[r2SCAN meta-GGA] Cd4Hg3I2Te6 [P3m1, no. 156]: volume = 36.7 Å³/atom
[HSE06 hybrid DFT] Al12O17 [P6_3/mmc, no. 194]: net moment = 0.00 μB/atom
[DFT (PBEsol)] CrO3Ti17 [R3m, no. 160]: shear modulus = 49 GPa, Young's modulus = 131 GPa
[DFT (PBEsol)] CFe2GeSc [Cmcm, no. 63]: density = 6.46 g/cm³, energy above competing phases = 29 meV/atom, states at Fermi level = 0.82 per eV per atom
[r2SCAN meta-GGA] GaNi2Ta3 [C2/m, no. 12]: energy of formation = -0.33 eV/atom
[r2SCAN meta-GGA] CuLaN2Zr [P2_1/m, no. 11]: net moment = 0.00 μB/atom
[r²SCANh] alpha-Fe2O3: volume = 10.0 Å³/atom; vs experiment: volume = 10.04 Å³/atom (diffraction)
[r²SCAN+U] CrCu5FeO13Sc5 [P3m1, no. 156]: largest atomic moment = 3.73 μB, magnetisation = 0.11 T, lead of parallel spins over the best other order = -141 meV per magnetic atom